Crystal	Symmetry	Case	Theory	Computed minimum vertical band gap [eV]	measured
(001) monoclinic Cd2 I1 P3 surface	C2/c	thickness t = 3.7 Å	PBE	1.451	bulk Cd2 I1 P3 (Cc): band gap 1.83 eV
BiSb3Te6	Pm	sheet, 2 layers	HSE06	0.690	bulk BiSb3Te6 (alloy, R-3m): band gap 0.17 eV (FTIR absorption edge)
(100) tetragonal hafnium oxide surface	P4_2/nmc	thickness t = 3.6 Å	r2SCAN	4.367	bulk HfO2 (phase not stated): smallest direct gap 5.9 eV
trigonal Ge2 Sc2 Se5	P-3m1	2D form, 1 layer thick	rev-vdW-DF2	0.973	-